DFT results

1. RhSi2Zn [P4/nmm, #129]: r²SCAN unit-cell parameter a 3.560 angstrom, lattice constant c 9.162 angstrom, ρ 6.420 g/cm3, average distance from each atom to its closest neighbor 2.445 angstrom, minimum distance from Rh to its nearest neighbors 2.387 angstrom, longest Rh bond length in the first coordination shell 2.700 angstrom
2. B3In2N3P2 [R3m, #160]: rev-vdW-DF2 D(E) averaged from about 0.2 eV below to about 0.2 eV above E_F 0.183 states/eV per atom
3. Co2Fe4Ti7 [C2/m, #12], pressurized to 3 GPa: GGA-PBEsol longest Fe bond length in the first coordination shell 2.900 angstrom, volume change -1.723 %
4. Ge4LiTiZr4 [P4/m, #83]: HISS+SOC volume 18 A^3/atom
5. AsIn7P2Sb4 [R3m, #160]: PET-OMAD-S (machine-learned potential) lowest optical phonon frequency at Γ (imaginary shown as negative) 20.44 cm⁻¹
6. Au2C3S3 [P-1, #2]: GGA-PBEsol ΔE_f 0.1 eV/atom
7. Al4CoNi2Pt [P4mm, #99]: r²SCAN elastic stiffness constant C13 161.8 GPa, elastic stiffness constant C33 240.8 GPa, elastic stiffness constant C44 123.5 GPa, maximum spin magnetic moment on a single atom 0.823 μB, element-resolved orbital moment for the most magnetic element 0.021 μB, polycrystalline Poisson's ratio ν (Hill average) 0.322
8. C10H8Br2Cl2N2Pd [P-1, #2]: r2SCAN+D3(BJ) lowest optical phonon frequency at Γ (imaginary shown as negative) 40.76 cm⁻¹
9. Al2Ni4ScTi [P-6m2, #187]: SevenNet-l3i5 (machine-learned potential) arithmetic mean of the Voigt and Reuss shear moduli 46.88 GPa, Young's modulus (Voigt–Reuss–Hill average) 127.5 GPa, elastic stiffness constant C11 221.8 GPa, elastic stiffness constant C12 125.5 GPa, elastic stiffness constant C13 109.8 GPa, elastic stiffness constant C33 230.3 GPa
10. Cd2SSe2Zn [Cmc21, #36], uniaxially strained by -1.2% along [100]: r²SCAN volume 25 A^3/atom
11. quaternary Heusler CrFeCoGe [F-43m], +0.8% biaxial strain in the (001) plane: r2SCAN+rVV10 magnetic moment per atom 0.8 μ_B/atom [measured: unstrained CrFeCoGe (F-43m): saturation moment per atom 0.75 μB (polycrystal, 5 K, M(H) in a PPMS)]
12. Ba2SnTe3 [C2/c, #15], pressurized to 3 GPa: GGA-PBEsol (remark: doubtful) average electron effective mass 0.47 m0